Simulation summary

[GGA-PBE] tetragonal Au2Mn2AsSb (space group P4mm, No. 99): net moment = 0.05 μB/atom
[MS2] orthorhombic AuAlF4 (space group Cmmm, No. 65), on the lattice of AgAlF4 (remark: doubtful): hole mass (harmonic mean over directions) = 1.633 m_e
[GGA-PBE] tetragonal TlAlF4 (space group I4/mcm, No. 140): volume = 14.7 Å³/atom; vs measured: volume 14.11 Å³/atom (diffraction)
[GGA-PBE] orthorhombic FeNiB (space group Fmmm, No. 69): volume = 9.0 Å³/atom
[r²SCAN] Ta4AlC3 MAX phase, -2.4% biaxial strain in the (0001) plane (remark: doubtful): energy relative to the unstrained cell = 24.38 meV/atom
[GFN1-xTB (tight binding)] monoclinic SnGeSi6 (space group Cm, No. 8): volume = 23.3 Å³/atom
[LAK] trigonal HfSSe (space group P3m1, No. 156), +3% shear strain between [1-100] and [11-20]: computed band gap = 0.93 eV
[PET-OMat-S (machine-learned potential)] trigonal Ti2SSe3 (space group P3m1, No. 156) (remark: doubtful: it includes the strain energy of another functional's geometry): energy of formation = -1.01 eV/atom
[GGA-PBE] orthorhombic MnZnTiO4 (space group Imma, No. 74): net moment = 0.70 μB/atom
[GGA-PBE] La2TiFeO6 (space group P4/mmm): energy of formation = -2.82 eV/atom
[r²SCAN] monoclinic YScAl2N4 (space group C2, No. 5) (remark: doubtful: it includes the strain energy of another functional's geometry): energy relative to the Pmm2 order with 46% unlike pairs = 15.69 meV/atom
[r²SCAN] hexagonal Ba3SrTa2O9 (space group P63/mmc, No. 194), -1.6% biaxial strain in the (10-10) plane: lattice constant c = 15.64 Å, density = 6.802 g/cm³, mean distance to the nearest neighbour = 2.156 Å, shortest distance from Ba to its first shell of neighbours = 2.767 Å, longest distance from Ba to its first shell of neighbours = 3.086 Å; vs measured: unstrained Ba3SrTa2O9 (P63/mmc): a = 6.079, c = 15.32 Å (diffraction)